Simulation summary

Q: What does vdW-DF-cx give for a 2D sheet of bismuth telluride (Bi2Te3) (R-3m) (2L)?
A: The calculated bandgap energy is 0.54 eV.
As measured, Bi2Te3 (rhombohedral tetradymite, R-3m) has a band gap of 0.14 eV (film, 10 layers, 300 K, ARPES).

Task: estimate the PBE0@PBE result for 2H-tin disulfide (P-3m1).
Answer: calculated bandgap energy 2.75 eV
When it is measured, the band gap is 2.3 eV (hexagonal).

Q: What does r²SCAN give for Cu2 Sb2 Sr1 (P4/nmm)?
A: The calculated bandgap energy is 0.00 eV.
Measurements on Cu2 Sb2 Sr1 (P4/nmm) find a band gap of 0 eV (a metal, no gap).

Q: What does PBE give for a (11-20)-oriented Al2 As1 Ga1 Sb2 surface (P3m1) (6.4 Å slab)?
A: The calculated bandgap energy is 0.19 eV.

Q: What does HSE06@PBE give for a 2D sheet of Hf2 Se6 Zr1?
A: The calculated bandgap energy is 1.22 eV.

Task: estimate the r²SCAN result for the (100) surface of Pb2SnSe2Te (Imm2) (8.7 Å film).
Answer: calculated bandgap energy 0.78 eV

Q: What does PBEsol give for a (010)-oriented ordered TiSi0.5Ge0.5 surface (C2/m) (7.3 Å slab)?
A: The calculated bandgap energy is 0.00 eV.

Task: estimate the HSEsol result for the (010) surface of GeSiO4 (Cmmm) (12.4 Å film).
Answer: calculated bandgap energy 3.73 eV

Q: What does LDA give for a 2D sheet of Mo1 Se1 Te1 (Cm) (2L)?
A: The calculated bandgap energy is 0.75 eV.

Task: estimate the PBE result for a (001) film of PdAu2 (about 12 Å thick, with Cu for the outermost Au).
Answer: calculated bandgap energy 0.00 eV

Q: What does TPSS give for Fe6 Ge3 Si3 Zr1 (P3m1) (remark: not the ground state)?
A: The calculated bandgap energy is 0.00 eV.

Task: estimate the RPBE result for B1 H1 In1 O9 P2 Rb1 (P-1).
Answer: calculated bandgap energy 4.21 eV

Q: What does rev-vdW-DF2 give for a (11-20)-oriented C1 Ge1 Si2 surface (P3m1) (5.2 Å slab)?
A: The calculated bandgap energy is 0.00 eV.

Q: What does optB88-vdW give for TaNbFe4Al2 (R-3m)?
A: The calculated bandgap energy is 0.29 eV.

Task: estimate the LDA result for a film, in (100) orientation, of Al1 Cu1 (thickness ≈ 9 Å).
Answer: calculated bandgap energy 0.00 eV

Task: estimate the PBE result for ordered Cd0.25Zn0.75Se0.5S0.25Te0.25 (Cmm2).
Answer: calculated bandgap energy 0.79 eV

Q: What does HSE06@PBE give for B2 K2 O6 Zr1 (R-3m)?
A: The calculated bandgap energy is 5.62 eV.

Q: What does r²SCAN give for Sb4Se3Te3 (Cm)?
A: The calculated bandgap energy is 0.24 eV.
Measurements on Sb2Se1.5Te1.5 (alloy) find an optical gap of 0.09 eV (optical properties).

Task: estimate the LDA result for a (10-10)-oriented 4H-silicon carbide surface (H-passivated thin film, t = 8.0 Å).
Answer: calculated bandgap energy 2.71 eV
Experimentally, bulk SiC (4H, P63mc) has a band gap of 3.26 eV (indirect).

Q: What does HSE06 give for a (11-20)-oriented B2 N1 P1 surface (R3m) (8.7 Å slab)?
A: The calculated bandgap energy is 1.10 eV.

Task: estimate the PBE result for the (110) surface of Ga2PAs (Pmc21) (3.4 Å film).
Answer: calculated bandgap energy 1.99 eV
In the lab, bulk Ga2PAs (alloy, F-43m) shows a band gap of 2.0 eV (300 K).

Task: estimate the HSE06@PBE result for the (010) surface of InGaS3 (Cm) (7.7 Å film).
Answer: calculated bandgap energy 2.94 eV
In the lab, bulk InGaS3 (P61) shows a band gap of 2.73 eV (imaging spectroscopic ellipsometry).

Task: estimate the PBE result for a (110)-oriented zinc-blende boron arsenide surface (20.4 Å slab).
Answer: calculated bandgap energy 0.31 eV
Experiment gives BAs (cubic, F-43m) a band gap of 2.1 eV (single crystal, (110) face, approximate, interior of cleaved surface, p-type, possible tip-induced band bending, scanning tunnelling spectroscopy).

Task: estimate the PBE0 result for cubic Na3SbSe4 (I-43m).
Answer: calculated bandgap energy 2.61 eV